triclinic As$_2$S$_3$ (arsenic trisulfide) (P$\bar{1}$), under biaxial strain of -1% in the (001) plane
functional: GLLB-SC
theoretical VBM–CBM gap: 3.17 eV
experimental value: unstrained As2S3 (monoclinic alpha (orpiment), P21/c): band gap = 2.7 eV (optical absorption)

trigonal Mg$_3$Cd$_2$ZnS$_6$ (P3m1)
functional: HSE06
theoretical VBM–CBM gap: 2.82 eV

trigonal B$_4$N$_2$PAs (P3m1)
functional: HSE06
remark: doubtful
theoretical VBM–CBM gap: 0.51 eV

Se (C2/c)
functional: HSE06+D3(BJ)
theoretical VBM–CBM gap: 1.24 eV
experimental value: Se (P3121): band gap = 1.74 eV

tetragonal MgSc$_2$Ni (P4/mmm)
functional: HSEsol
theoretical VBM–CBM gap: 0.00 eV

RuO4 (C2/c), at 1.5 GPa
functional: LDA (VWN)
theoretical VBM–CBM gap: 2.57 eV

tetragonal Pb$_2$Zn$_2$SeTe$_3$ (P$\bar{4}$m2)
functional: PBEsol0
theoretical VBM–CBM gap: 1.17 eV

orthorhombic Cr$_3$C$_2$ (chrome carbide) (Cmcm), +3% biaxial strain in (001), no Poisson relaxation
functional: HSE12
theoretical VBM–CBM gap: 0.00 eV
experimental value: unstrained Cr3C2 (Pnma): band gap = 0 eV (metallic, no gap)